When ScNi2 (Fd-3m) is measured, a = 6.926 Å (diffraction).
Q: What does r2SCAN meta-GGA give for ScNi2 (Fd-3m)?
A: The lattice constant a is 6.856 Å.

As measured, Zr2Ni (I4/mcm) has a = 6.509, c = 5.259 Å (303 K, powder XRD).
Task: estimate the revPBE+D3 result for C16 Zr2Ni (I4/mcm).
Answer: lattice constant a 6.402 Å and lattice constant c 5.108 Å

Task: estimate the r²SCANh result for lanthanum orthoferrite (LaFeO3).
Answer: calculated band gap 3.1 eV

Task: estimate the rVV10 result for HfAu2 (I4/mmm).
Answer: net moment 0.0 μB per atom